Calculations on PbZnSSe (P6₃mc) with r2SCAN+rVV10 yield a lattice constant a of 3.910 Å, a lattice constant c of 15.20 Å, a density of 6.329 g/cm³, a mean distance to the nearest neighbour of 2.509 Å, a shortest distance from S to its first shell of neighbours of 2.357 Å and a longest distance from S to its first shell of neighbours of 2.357 Å.
With PBEsol, we obtain for Ta₂Ti₄C₃N₃ (P3m1) a bulk modulus of 293 GPa.
Calculations on BaSrPdZn (R3m) with rev-vdW-DF2 yield a volume of 34.9 Å³/atom.
With HSEsol, we obtain for Ba₂CuTeO₆ (I4/mmm) a theoretical band gap of 2.35 eV.
Calculations on InGa₂BSb₄ (R3m) with MACE-MPA-0 (machine-learned potential) yield a shear modulus (Hill average) of 21.04 GPa, a Young's modulus (Hill average) of 55.38 GPa, an elastic constant C11 of 77.62 GPa, an elastic constant C12 of 31.98 GPa, an elastic constant C13 of 33.31 GPa and an elastic constant C33 of 102.3 GPa.
Calculations on Y6AlGaSe4 (C2/m) (+1% biaxial strain in the (001) plane) with r2SCAN yield a longest distance from Al to its first shell of neighbours of 2.973 Å and a strain normal to the (001) plane of -0.932 %.
With LDA, we obtain for ScAuCo4 (F-43m) (remark: doubtful: it includes the strain energy of another functional's geometry) a formation energy of -0.20 eV/atom.
Calculations on ZrTaRh2 (P4/mmm) with PBEsol yield a bulk modulus of 190 GPa.
Calculations on Zr₂PtH₂ (I4/mmm) with PBEsol (remark: without LO-TO splitting) yield a highest zone-center phonon frequency of 1149 cm-1.
Calculations on LaPt₂As₂ (I4/mmm) with PBEsol yield a phonon-limited resistivity at 300 K of 27.6 μΩ cm.
Calculations on In₂GaP₃ (I4̄m2) ((001)-plane biaxial strain: -2.25%, cell clamped out of plane) with r2SCAN yield a mean distance to the nearest neighbour of 2.431 Å, a shortest distance from Ga to its first shell of neighbours of 2.364 Å and a longest distance from Ga to its first shell of neighbours of 2.364 Å.
Calculations on CaAuNiGe₂ (I4̄m2) with HSE06 yield a formation energy of -0.42 eV/atom.
Calculations on Mg₃HfZrTiN₆ (C2) with optPBE-vdW yield a formation energy of -1.55 eV/atom.
With PET-OMat-S (machine-learned potential), we obtain for MnP-type palladium monosilicide (Pnma) (under uniaxial strain of -3.6% in the [001] direction) a volume of 15.0 Å³/atom. In the lab, unstrained PdSi (Pnma) shows a volume of 14.51 Å³/atom (diffraction).
Calculations on AlRhPdZn (F4̄3m) with optB88-vdW yield a density of states within about 0.2 eV of the Fermi level of 0.454 states/eV per atom and a mean Fermi velocity of 5.290 10⁵ m/s.
Calculations on BaAgP (P6₃/mmc) with LDA yield a theoretical band gap of 0.00 eV.